First-principles data

crystal; symmetry; system; functional; remark; result; experimental value
tetragonal CuAuTiHf; P4mm, #99; -; r²SCAN; -; calculated band gap 0.00 eV; -
rhombohedral TiZnLu2O6; R-3, #148; -; HSE; -; lowest optical phonon at the zone centre (negative if imaginary) 111.8 cm⁻¹; -
ZrCuAg2; I-4m2; -; PET-OMAD-S (machine-learned potential); -; energy of formation -0.05 eV per atom; -
NbW; Cmm2; -; WC; -; calculated band gap 0.00 eV; -
CaLuNO; Pmma; -; GGA-PBEsol; -; static permittivity 17.2; -
orthorhombic strontium indate; Cmcm, #63; -; r²SCAN; -; "mean electronic relative permittivity 4.299; long-wavelength refractive index (mean over directions) 2.073"; -
monoclinic AlGa2InSb2As2; Cm, #8; -; r²SCAN+SOC; -; volume 27.2 Å³ per atom; -
cubic Sn2Rh; Fm-3m, #225; biaxially strained by -1% in the (001) plane; HISS; -; volume 20.5 Å³ per atom; unstrained Sn2Rh (I4/mcm): volume 19.37 Å³/atom (diffraction)
hexagonal CSi3; P-6m2, #187; -; HSE; -; volume 14.7 Å³ per atom; -
rhombohedral Ga2In3N4As; R3m, #160; +2.25% [0001] uniaxial strain, lateral dimensions fixed; MS-B86bl; -; density of states within about 0.2 eV of the Fermi level 0.037 states/eV per atom; -
hexagonal diplatinum silicide; -; -; r²SCAN; -; volume 14.6 Å³ per atom; Pt2Si (I4/mmm): volume 15.49 Å³/atom (diffraction)
cubic Al4CaSrO8; F-43m, #216; -; r²SCAN; -; "density 3.857 g/cm³; mean distance to the nearest neighbour 1.993 Å; lattice constant a 8.555 Å; mean distance from the Al site to its 6 nearest neighbours 1.968 Å"; -
hexagonal Zn2Y; P-62m, #189; -; GGA-PBEsol; -; volume 18.9 Å³ per atom; -
orthorhombic AlB2N3; Imm2, #44; at 6 GPa; r²SCAN; -; volume 7.1 Å³ per atom; -
rock-salt hafnium nitride; Fm-3m, #225; +2.4% [111] uniaxial strain, lateral dimensions fixed; PBEsol+SOC; -; "density of states within about 0.2 eV of the Fermi level 0.302 states/eV per atom; mean Fermi velocity 10.64 10⁵ m/s; energy relative to the unstrained cell 8.944 meV/atom; uniaxial stress, positive in tension 10.18 GPa"; -
hexagonal GaTiB; P-6m2, #187; biaxially strained by -0.5% in the (0001) plane; GGA-PBEsol; -; calculated band gap 0.00 eV; -
hexagonal calcium zinc oxysulfide; P6_3mc, #186; -; r²SCAN; without LO-TO splitting; top optical phonon 621 cm⁻¹; -
Hf2TiSnS4Se4; C2/m; -; rVV10; doubtful: it relaxed to a cell whose proportions differ from the given one's by over 8%; bulk modulus 38 GPa; -
orthorhombic Ni3FeB2; Fmm2, #42; -; PET-OMat-S (machine-learned potential); not the ground state; volume 8.8 Å³ per atom; -
trigonal Hf4S3Se3Te2; P3m1, #156; -; HSE; -; calculated band gap 0.00 eV; -
cubic SnNiGe; F-43m, #216; -; HISS; -; calculated band gap 0.00 eV; -
rhombohedral NbKS3; R-3, #148; -; MACE-MPA-0 (machine-learned potential); -; energy of formation -1.03 eV per atom; -
tetragonal CdRb2F4; I4/mmm, #139; biaxially strained by +0.8% in the (001) plane; GGA-PBEsol; -; volume 19.4 Å³ per atom; -
tetragonal Ag3Nb; P4/nmm, #129; -; GGA-PBEsol; -; "elastic constant C33 183.5 GPa; elastic constant C44 58.12 GPa; Poisson's ratio (Hill average) 0.387"; -
AsSeBr; R3m; -; HSE06+D3(BJ); without LO-TO splitting; top optical phonon 280 cm⁻¹; -
AgHg2GaTe4; I-42m; +2.4% biaxial strain in the (001) plane, other dimensions held; HSEsol; -; calculated band gap 0.41 eV; -
rhombohedral ScNaS2; R3m, #160; -; M11-L; doubtful; mean electron mass 1.17 electron masses; -
rhombohedral ordered Mg0.5Zn0.5O; R3m, #160; uniaxial strain ε = -4.5% along [11-20]; GGA-PBEsol; -; "lowest optical phonon at the zone centre (negative if imaginary) 97.81 cm⁻¹; mean lattice thermal conductivity at 300 K 39.79 W/(m K); lattice thermal conductivity across the c axis at 300 K 45.18 W/(m K); lattice thermal conductivity along the c axis at 300 K 29.02 W/(m K); mean lattice thermal conductivity at 300 K with a single isotope of each element 43.16 W/(m K)"; -
Ti2PtCuAl4; Amm2; -; r²SCAN; -; "electron-phonon coupling constant λ 0.515; electrons' mean free path at 300 K 3.030 nm"; -
orthorhombic Au5Cr; Cmmm, #65; same cell size and shape as WAu5; AM05; -; net moment 0.69 μB per atom; -
zinc-blende cadmium sulfide; -; [001]–[110] shear strain: +6.75%; GGA-PBEsol; -; lowest optical phonon at the zone centre (negative if imaginary) 230.3 cm⁻¹; -
monoclinic AlTlCl2F4; C2/m, #12; -; r²SCAN; -; static permittivity 9.5; -